Task: estimate the SCAN result for AuPPt5 (space group P4/mmm, No. 123).
Answer: D(E) averaged from about 0.2 eV below to about 0.2 eV above EF 0.673 states/eV per atom

Task: estimate the LDA result for Hf2OZr (space group Cc, No. 9) (+1% (001) biaxial strain).
Answer: D(E) averaged from about 0.2 eV below to about 0.2 eV above EF 0.384 states/eV per atom

Task: estimate the LAK result for Sc2ZnSb4 (space group P-4m2) (remark: doubtful: the k-mesh, or the interpolation on it, may be too coarse).
Answer: D(E) averaged from about 0.2 eV below to about 0.2 eV above EF 0.305 states/eV per atom

Q: What does vdW-DF-cx give for Al3CuPt4 (space group Pmmm, No. 47) (at 1.5 gigapascals)?
A: The D(E) averaged from about 0.2 eV below to about 0.2 eV above EF is 0.254 states/eV per atom.

Experiment gives unstrained FeGe2 (tetragonal Al2Cu type, I4/mcm) an ordered moment of 1.2 μB (for Fe).
Task: estimate the r²SCAN result for iron digermanide (space group I4/mcm, No. 140) (applied [110]–[001] shear of +4.5%).
Answer: D(E) averaged from about 0.2 eV below to about 0.2 eV above EF 0.405 states/eV per atom, spin polarization ratio near the Fermi energy -8.87 % and highest spin moment of any atom 1.950 Bohr magnetons

Task: estimate the r²SCAN result for AgIn2Sb (space group Amm2, No. 38) (remark: doubtful).
Answer: D(E) averaged from about 0.2 eV below to about 0.2 eV above EF 0.260 states/eV per atom

Task: estimate the r²SCAN result for HfN4Si2V (space group R3m, No. 160).
Answer: D(E) averaged from about 0.2 eV below to about 0.2 eV above EF 0.327 states/eV per atom, spin polarization ratio near the Fermi energy 21.41 % and highest spin moment of any atom 1.801 Bohr magnetons

Task: estimate the LDA (VWN) result for GeIr2Ti (space group Fm-3m, No. 225).
Answer: D(E) averaged from about 0.2 eV below to about 0.2 eV above EF 1.680 states/eV per atom and average Fermi velocity 2.102 10⁵ m/s

Q: What does r²SCAN give for WC-type ruthenium monoboride?
A: The D(E) averaged from about 0.2 eV below to about 0.2 eV above EF is 0.260 states/eV per atom and the average Fermi velocity is 7.009 10⁵ m/s.

Task: estimate the GGA-PBEsol result for Ni2PdPt2Ru (space group P4/mmm, No. 123) (+2% (001) biaxial strain, out-of-plane dimension fixed).
Answer: D(E) averaged from about 0.2 eV below to about 0.2 eV above EF 1.597 states/eV per atom, spin polarization ratio near the Fermi energy -41.58 %, highest spin moment of any atom 0.613 Bohr magnetons, E(ε) − E(0) 17.92 meV/atom and average of the two in-plane principal stresses (tension taken as positive) 10.23 GPa

Task: estimate the LDA result for CuTi2Sb3 (space group P-4m2) (+3.6% shear strain between [100] and [001]).
Answer: D(E) averaged from about 0.2 eV below to about 0.2 eV above EF 0.744 states/eV per atom, E(ε) − E(0) 4.013 meV/atom and tangential stress 1.904 GPa

Task: estimate the GGA-PBEsol result for AlO6ScTi2 (space group R3, No. 146).
Answer: D(E) averaged from about 0.2 eV below to about 0.2 eV above EF 0.441 states/eV per atom, spin polarization ratio near the Fermi energy 76.24 % and highest spin moment of any atom 0.818 Bohr magnetons